- CsBeCl3 (Amm2, #38): hybrid DFT (HSE06) calculated band gap 6.56 eV
- SrMg2As2 (P-3m1): r2SCAN+rVV10 calculated band gap 1.70 eV
- Sn2OF2 (C2/m, #12): hybrid DFT (HSE06) calculated band gap 3.12 eV
- ordered Cs0.5K0.5ClF (I4mm, #107): DD-r2SCANH with spin-orbit coupling calculated band gap 6.90 eV
- BiRhS (P213, #198): r2SCAN+D4 calculated band gap 0.61 eV
- Ba2Cu3P4 (Ibam, #72): DFT (r2SCAN) calculated band gap 0.00 eV
- caesium selenocyanate (Pnma, #62): hybrid DFT (HSE06) calculated band gap 4.93 eV
- CoRuAl2 (Fm-3m, #225): DFT-PBE calculated band gap 0.00 eV
- K4S3Cl2 (Pnma, #62): DD-r2SCANH calculated band gap 4.00 eV
- lead(II) metavanadate (P-3, #147): hybrid DFT (HSE06) calculated band gap 2.71 eV [experiment: PbV2O6 (Pnma): band gap 2.6 eV]
- pyrite-type SiN2: hybrid DFT (HSE06) calculated band gap 6.74 eV
- RbNaBe2P2 (P-3m1): DFT (r2SCAN) calculated band gap 1.30 eV